C<sub>2</sub>H<sub>7</sub>N<sub>3</sub>O<sub>2</sub> (P-1, no. 2)
functional: r2SCAN+D3(BJ)
lattice parameter along the a axis: 4.256 angstrom
lattice constant b: 6.265 angstrom
unit-cell edge length c: 8.424 angstrom
crystal density: 1.630 g cm⁻³
avg. NN distance r<sub>NN</sub>: 1.126 angstrom
shortest N nearest-neighbour distance: 1.029 angstrom
measured: a = 4.345, b = 6.295, c = 8.543 Å (single crystal, 293 K, single-crystal X-ray diffraction, on the paper's own axes)

Re<sub>5</sub>Si (Cmmm, no. 65)
functional: AM05
formation energy from the elements: 0.10 eV/atom

monteponite (CdO), +1.6% biaxial strain in the (001) plane
functional: LDA
volume: 12.8 Å³ per atom
measured: unstrained CdO (Fm-3m): volume 12.94 Å³/atom (diffraction)

BaAsF (Cmcm, no. 63)
functional: SevenNet-l3i5 (machine-learned potential)
remark: doubtful: it relaxed to a cell whose proportions differ from the given one's by over 8%
lowest zone-center optical phonon frequency (negative if imaginary): 27.30 1/cm

IrCo<sub>6</sub>Pt (P-6m2, no. 187)
functional: LDA
lowest zone-center optical phonon frequency (negative if imaginary): 99.85 1/cm

Nb<sub>5</sub>S<sub>2</sub> (I4/mmm, no. 139)
functional: HSE06+D3(BJ)
density of states N(E) averaged over approximately E<sub>F</sub> ± 0.2 eV: 0.485 states/eV per atom
second-order elastic constant C<sub>11</sub>: 306.4 GPa
second-order elastic constant C<sub>12</sub>: 178.6 GPa
second-order elastic constant C<sub>13</sub>: 104.8 GPa
second-order elastic constant C<sub>33</sub>: 250.5 GPa
second-order elastic constant C<sub>44</sub>: -5.59 GPa

GaAl<sub>4</sub>BP<sub>6</sub> (Cm, no. 8)
functional: r²SCAN
CBM effective mass: 0.36 m_0

C<sub>10</sub>H<sub>4</sub>N<sub>4</sub>S<sub>4</sub> (P2<sub>1</sub>/c, no. 14)
functional: rVV10
CBM effective mass: 3.43 m_0

InS (P6<sub>3</sub>/mmc, no. 194), at 2 GPa
functional: DD-r2SCANH
computed energy gap: 2.10 eV
measured: InS (Pnnm) at ambient pressure: band gap 1.9 eV (single crystal, 300 K, optical measurements)

Hg<sub>5</sub>Mg<sub>2</sub>Te<sub>7</sub> (R-3m, no. 166)
functional: r²SCAN
crystal density: 8.267 g cm⁻³
avg. NN distance r<sub>NN</sub>: 3.019 angstrom
lattice parameter along the a axis: 4.281 angstrom
unit-cell edge length c: 73.83 angstrom
⟨d<sub>NN</sub>⟩ (Mg site, 6-fold coordination): 2.989 angstrom

tetragonal Cs₂RuCl₅Br (I4mm)
functional: PET-OMat-S (machine-learned potential)
lowest zone-center optical phonon frequency (negative if imaginary): 39.36 1/cm

In<sub>5</sub>N<sub>2</sub>Sb<sub>3</sub> (Imm2, no. 44)
functional: r²SCAN
volume: 23.6 Å³ per atom

RuCo<sub>2</sub>NiPtAl<sub>5</sub> (Amm2, no. 38)
functional: r2SCAN+rVV10
volume: 12.4 Å³ per atom

Sn5Ge3O8 (I4mm), on the lattice of Pb5Ge3O8
functional: HSE06
strong-absorption onset (α = 10 μm⁻¹): 3.165 eV
589 nm reflectivity: 20.84 %
refractive index n (λ = 589 nm): 2.680
absorption index k at 589 nm: 0.007
refractive index n (λ = 193 nm): 1.451
absorption index k at 193 nm: 1.516

Cd3Zn2Te5 (I-4m2)
functional: PBEsol
volume: 31.6 Å³ per atom

ZnCuSn<sub>2</sub>O<sub>6</sub> (R3, no. 146)
functional: MACE-MPA-0 (machine-learned potential)
formation energy from the elements: -1.45 eV/atom